Calculated properties

* hexagonal InAlSe<sub>3</sub> in P6<sub>3</sub>/mmc, #194, at a pressure of 6 GPa: DFT-LDA average volume per atom 21.8 Å³/atom
* tetragonal SrAl<sub>2</sub>HfO<sub>6</sub> in P4/mmm, #123, at a pressure of 1.5 GPa: DFT (PBEsol) computed smallest valence-to-conduction band gap at the same k-point 2.682 eV
* LaScAl2O6 in P4/nbm: DFT (PBEsol) computed smallest valence-to-conduction band gap at the same k-point 2.875 eV
* TiVWGe6 in P2, +1.2% uniaxial strain along [010]: r2SCAN meta-GGA computed band gap E<sub>g</sub> 0.00 eV
* HfSc in Cmmm: MS2 average volume per atom 22.7 Å³/atom
* orthorhombic Cu<sub>6</sub>AlGe in Pmm2, #25: SevenNet-l3i5 (machine-learned potential) (remark: without LO-TO splitting) highest phonon wavenumber at q = 0 (without LO–TO splitting) 281 cm^-1
* rhombohedral PdNi<sub>3</sub>Si<sub>6</sub> in R-3m, #166: DFT (PBE) formation enthalpy -0.41 eV atom⁻¹
* cubic SrSnO3 in Pm-3m: r2SCAN meta-GGA average volume per atom 13.5 Å³/atom; vs observed: SrSnO3 (Pnma): volume 13.13 Å³/atom (diffraction)
* cubic CaSrCrBiSe<sub>6</sub> in F-43m, #216: WC net magnetic moment μ 0.26 μB/atom
* orthorhombic PdCuSn<sub>8</sub> in C222, #21: PET-MAD-S 1.6 (machine-learned potential) average volume per atom 24.1 Å³/atom
* trigonal Cu<sub>2</sub>GaAlO<sub>4</sub> in P-3m1, #164, +3.6% biaxial strain parallel to (10-10), zero out-of-plane strain: LDA+U strain energy E<sub>s</sub> 39.48 meV atom⁻¹, mean biaxial stress (tension positive) 15.74 GPa
* orthorhombic In<sub>4</sub>TeSe<sub>2</sub>S in Fmm2, #42: HSE06 hybrid DFT computed smallest valence-to-conduction band gap at the same k-point 0.390 eV
* Ge3CO8 in C2: HSE03 computed smallest valence-to-conduction band gap at the same k-point 5.151 eV
* RhCo in P-3m1: DFT (PBE) density of electronic states g(E) within roughly 0.4 eV on either side of the Fermi level 1.243 states/eV per atom, highest spin moment of any atom 1.817 μB
* hexagonal LiO in P6<sub>3</sub>/mmc, #194: DFT (PBEsol) ε(0) 9.0
* hexagonal Mo<sub>3</sub>InTe<sub>3</sub> in P6<sub>3</sub>/m, #176, uniaxial strain ∥ [11-20]: +1%: PET-OMAD-S (machine-learned potential) strain energy E<sub>s</sub> 0.298 meV atom⁻¹, uniaxial stress (+ tensile, − compressive) 0.366 GPa